formula & symmetry & system & theory & result & experiment \\
\hline
Cu2TlSe2 & I4/mmm & - & PET-OMat-S (machine-learned potential) & E_form -0.25 eV/atom & formation enthalpy = -118.6 kJ/mol (298 K, EMF of cells with a Cu+ solid electrolyte) \\
Sn2Ge5Te7 & C2/m & - & DFT (PBEsol) & cell volume per atom 27.1 Å^3/atom & - \\
SrC2N2O2 & C2/c & - & DFT (PBEsol) & E_form -1.17 eV/atom & - \\
Mg2CdZnO4 & P3m1 & P3m1 order with 40% unlike pairs & DFT (PBE) & relative energy vs. the P3m1 ordering with 20% heteroatomic pairs -0.540 meV per atom & - \\
Ga4NPAs2 & Fmm2 & - & DFT (PBEsol) & cell volume per atom 18.7 Å^3/atom & - \\
Cs4P3Cl3 & Cm & - & LAK & CBM effective mass 2.87 m_0 & - \\
TiSiO4 & C2/m & +3% uniaxial strain along [010], other dimensions held & PET-MAD-S 1.6+D3(BJ) (machine-learned potential) & strain-induced change in total energy 10.48 meV per atom; longitudinal stress in uniaxial tension (+) or compression (−) 10.78 GPa & - \\
Sc2GeHfO7 & Cm & +2% biaxial strain in the (001) plane & r2SCAN meta-GGA & CBM effective mass 1.83 m_0 & - \\
hafnium titanate & C2/m & +1% biaxial strain in the (010) plane & PET-OMat-S (machine-learned potential) & cell volume per atom 13.2 Å^3/atom & - \\
LaTaN2F2 & Cmc21 & - & DFT (PBE) & unit cell dimension a 3.852 angstrom; unit cell dimension b 15.08 angstrom; lattice parameter c 6.195 angstrom; crystal density 7.123 g/cc; mean distance to the closest neighbouring atom 2.094 angstrom; minimum first-shell coordination distance d_min of La 2.512 angstrom & - \\
BiAlS3 & R3c & - & HSE06 hybrid DFT & calculated smallest valence-to-conduction band gap at the same k-point 2.561 eV & - \\
AuBr & P42/ncm & - & DFT-LDA & hole conductivity effective mass (directional harmonic mean) 0.651 m_0 & - \\